Formula	Symmetry	Case	expt.	Theory	Remark	Result
Na2Bi2S3Te	Cm, No. 8	-	-	PBEsol+D3	-	electron band mass 0.21 m0
TeMoO6	P4/mbm, No. 127	-	-	DFT-PBEsol	doubtful: the gap is so narrow that the bands may be inverted	hole effective mass m_h* harmonically averaged over directions 1.679 m0
Ta4NbMoC2N4	P3m1, No. 156	-	-	MACE-MPA-0 (machine-learned potential)	-	elastic tensor component C44 63.88 GPa
SnZrO3	Pm-3m, No. 221	-	-	DFT-PBEsol	-	B_0 170 GPa
palmierite-type Sr3P2O8	-	ε_biax = +0.8% in the (0001) plane	unstrained Sr3P2O8 (R-3m): volume 12.76 Å³/atom (300 K, diffraction)	DFT-PBE	-	V/N 13.2 A^3/atom
SnSi3C2Ge2	P3m1	-	-	DFT (r2SCAN)	-	near-Fermi-level density of states (DOS, window half-width ≈ 0.2 eV) 0.091 states/eV per atom
Mg2Zn2S3Se	P3m1, No. 156	-	-	DFT-PBEsol	-	electron band mass 0.19 m0
WSb2	C2/m	-	-	DFT (r2SCAN)	-	V/N 21.5 A^3/atom
Ga3PAs2	P3m1, No. 156	-	-	PBE0@PBE	-	computed lowest direct band-gap energy E_dir 1.986 eV
MgZnTe2	R3m, No. 160	-	-	LAK	-	V/N 32.4 A^3/atom
A15 Mo3Si	-	-	-	PET-OMat-S (machine-learned potential)	without LO-TO splitting	maximum zone-center phonon frequency (no LO-TO splitting) 325 cm-1
ZrS3	P21/m	-2% biaxial strain in the (001) plane	unstrained ZrS3 (P21/m): highest zone-centre phonon 527 cm⁻¹ (298 K, Ag mode, Raman)	MACE-MPA-0+D3(BJ) (machine-learned potential)	without LO-TO splitting	maximum zone-center phonon frequency (no LO-TO splitting) 490 cm-1
Ba2FeNbO6	P4/mmm	-	-	PET-OMat-S (machine-learned potential)	not the ground state	B_0 139 GPa
VTiCN	R3m	-1.5% uniaxial strain along [0001]	-	DFT (LDA)	-	⟨ε_⊥⟩ 0.373 %
GeCrTe3	-	ultrathin sheet	-	DFT (LDA)	-	IP 5.05 eV
Ba2TiSnO6	P4/mmm, No. 123	-	-	B3LYP	-	computed lowest direct band-gap energy E_dir 4.686 eV